Computed values

crystal & symmetry & case & expt. & theory & remark & result \\
\hline
ordered Ge0.25Si0.75 & P-4m2 & external pressure of 0.5 GPa & Ge0.25Si0.75 (diamond-type random alloy, Fd-3m): highest zone-centre phonon = 502 cm⁻¹ (film, 300 K, Raman scattering) & r²SCAN & without LO-TO splitting & highest-frequency Γ mode without LO–TO splitting 498 cm-1 \\
SnThCs2S4 & P2/m & - & - & MGGAC & - & theoretical Eg (direct) 1.995 eV \\
SnCaBaO4 & Cmcm & - & - & r²SCAN & doubtful & directionally averaged hole effective mass (harmonic mean) 1.601 mₑ \\
Tl2SBr5Cl & I4mm & - & - & PET-OMAD-S (machine-learned potential) & - & largest normal-mode wavenumber at the simulation cell's Brillouin-zone center 310.0 cm-1 \\
WTiS2Te2 & P-6m2 & -1% [11-20] uniaxial strain & - & r2SCAN+rVV10 & - & unit cell dimension a 3.436 Å; cell length c 13.11 Å; volumetric mass density 6.872 g/cm3; mean nearest-neighbour (NN) spacing 2.587 Å; shortest Te–X distance (X in the first shell) 2.708 Å; largest Te–ligand distance in the first coordination shell 2.714 Å \\
HgCdSeTe & R3m & (0001) plane strained biaxially by +1% & - & HSE & - & theoretical Eg (direct) 0.218 eV; energy difference ΔE with respect to the unstrained lattice 1.585 meV atom⁻¹; mean in-plane stress (negative in compression) 0.781 GPa \\
HfTaCSb & P63mc & on the lattice of HfZrCSb & - & r²SCAN & - & intrinsic resistivity at 300 K 32.9 μΩ·cm \\
Sc4S3O3 & C2 & at the lattice parameters of Ti4S3O3 & - & PET-OMat-S (machine-learned potential) & - & frequency of the lowest Γ-point optical mode (negative values denote imaginary frequencies) -66.88 cm-1 \\
YCa2S3 & P-3m1 & -3% [0001] uniaxial strain & - & HSE & - & V/N 21.8 A^3/atom \\
SnZnSc2N4 & Pm & - & - & r²SCAN & doubtful & directionally averaged hole effective mass (harmonic mean) 1.648 mₑ \\
AlGaSrTe4 & P4/nbm & - & - & Hartree-Fock & - & theoretical Eg (direct) 7.049 eV \\
Heusler MnCo2Si & Fm-3m & +4.5% biaxial strain in the (110) plane & - & BLYP & without LO-TO splitting & highest-frequency Γ mode without LO–TO splitting 301 cm-1 \\